{"formula": "SrVP2", "sg": "No. 139", "xc": "optB88-vdW", "remark": "doubtful: it includes the strain energy of another functional's geometry", "formation energy [eV atom⁻¹]": -0.81}
{"formula": "Sc2AlBi3", "sg": "No. 187", "xc": "GGA-PBE", "formation energy [eV atom⁻¹]": -0.29}
{"formula": "AgNi2Sn", "sg": "No. 25", "xc": "GGA-PBE", "formation energy [eV atom⁻¹]": 0.09}
{"formula": "L12 AlPt3", "xc": "GGA-PBE", "remark": "doubtful: it includes the strain energy of another functional's geometry", "formation energy [eV atom⁻¹]": -0.69, "measured": "AlPt3 (P4/mbm): formation enthalpy -280 kJ/mol (quoted from the de Boer 1988 and Pretorius 1991 compilations)"}
{"formula": "NbTiAl10", "sg": "No. 149", "xc": "vdW-DF-cx", "formation energy [eV atom⁻¹]": -0.19}
{"formula": "ordered Mg0.75Zn0.25O", "sg": "No. 187", "xc": "MACE-MPA-0 (machine-learned potential)", "formation energy [eV atom⁻¹]": -2.47}
{"formula": "NaAgLu2O4", "sg": "No. 119", "xc": "AM05", "formation energy [eV atom⁻¹]": -2.50}
{"formula": "In3SbAs2", "sg": "No. 44", "xc": "GGA-PBE", "formation energy [eV atom⁻¹]": -0.20}
{"formula": "ordered Mg0.5Zn0.5SnO2", "sg": "No. 99", "xc": "r²SCAN", "remark": "doubtful: it includes the strain energy of another functional's geometry", "formation energy [eV atom⁻¹]": -1.61}
{"formula": "HfWSi4", "sg": "No. 22", "xc": "MACE-MPA-0 (machine-learned potential)", "formation energy [eV atom⁻¹]": -0.33}
{"formula": "K2AgF4", "sg": "No. 12", "xc": "r2SCAN+D3(BJ)", "formation energy [eV atom⁻¹]": -2.26}
{"formula": "ordered Co2Ge0.5Sn0.5", "sg": "No. 187", "xc": "GGA-PBE", "formation energy [eV atom⁻¹]": 0.10}
{"formula": "Pb2ZrSnO6", "sg": "No. 25", "xc": "GGA-PBE", "formation energy [eV atom⁻¹]": -1.95}
{"formula": "Ru2AlO4", "sg": "No. 227", "xc": "GGA-PBE", "remark": "doubtful: it includes the strain energy of another functional's geometry", "formation energy [eV atom⁻¹]": -1.21}
{"formula": "NaLiBi2Hf4O12", "sg": "Pm", "xc": "r²SCAN", "formation energy [eV atom⁻¹]": -2.96}
{"formula": "NiCuAl3", "sg": "No. 107", "xc": "GGA-PBE", "formation energy [eV atom⁻¹]": -0.29}
{"formula": "PtNi3", "sg": "Cmmm", "xc": "PW91", "formation energy [eV atom⁻¹]": -0.03}
{"formula": "Sr2SnRuO6", "sg": "No. 87", "xc": "GGA-PBEsol", "formation energy [eV atom⁻¹]": -2.04}
{"formula": "InGa3NSb3", "sg": "No. 160", "xc": "r²SCAN", "remark": "doubtful: it includes the strain energy of another functional's geometry", "formation energy [eV atom⁻¹]": 0.01}
{"formula": "Sc4GaAl2N7", "sg": "R3m", "xc": "GGA-PBE", "formation energy [eV atom⁻¹]": -1.38}
{"formula": "Pb2CrSe2Te", "sg": "No. 156", "xc": "GGA-PBEsol", "formation energy [eV atom⁻¹]": -0.30}
{"formula": "ordered PbHf0.5Zr0.5O3", "sg": "No. 123", "xc": "r2SCAN+rVV10", "formation energy [eV atom⁻¹]": -2.74}
{"formula": "In3P2As", "sg": "I-4m2", "xc": "GGA-PBEsol", "remark": "doubtful: it includes the strain energy of another functional's geometry", "formation energy [eV atom⁻¹]": -0.20}
{"formula": "CoGa3", "sg": "P42/mnm", "xc": "GGA-PBE", "formation energy [eV atom⁻¹]": -0.27, "measured": "formation enthalpy -0.305 eV per atom (give or take 0.023, by high-temperature direct synthesis calorimetry)"}